PBEsol predicts that zinc-blende GeC (space group F-43m) has a maximum phonon frequency at Γ (simulation cell) of 661.9 cm⁻¹.
In experiments on Ga2Se3 (Cc), the volume is 24.56 Å³/atom (diffraction). r2SCAN gives Ga₂Se₃ (gallium(III) selenide) (space group Pbcn) a volume of 21 Å3/atom.
r²SCAN-L predicts that MgAl₂Si₂ (magnesium aluminum silicide) (space group P3̄m1) has a mean density of states in a window of roughly ±0.2 eV centred on EF of 0.117 states/eV per atom.
WC gives Sr2Sn (space group Fm-3m) (on the lattice of Sr2Ge) a calculated band gap Eg of 0.2 eV.
rev-vdW-DF2 gives Hf6TaNbAl4 (space group C2/m) (remark: doubtful: it includes the strain energy of another functional's geometry) a formation energy from the elements of -0.3 eV/atom.
vdW-DF3-opt2 gives GeSiC (space group Imm2) ([100] axis strained uniaxially by +1.5%) a mean density of states in a window of roughly ±0.2 eV centred on EF of 0.051 states/eV per atom, a strain energy of 2.168 meV atom⁻¹ and an applied uniaxial stress (σ > 0 for tension) of 3.430 GPa.
DD-PBE0 gives NaSc2NbO6 (space group R3) a calculated band gap Eg of 5.9 eV.
PBEsol predicts that Hf4ZrTiN4 (space group P2/m) has a bulk modulus K of 210 GPa.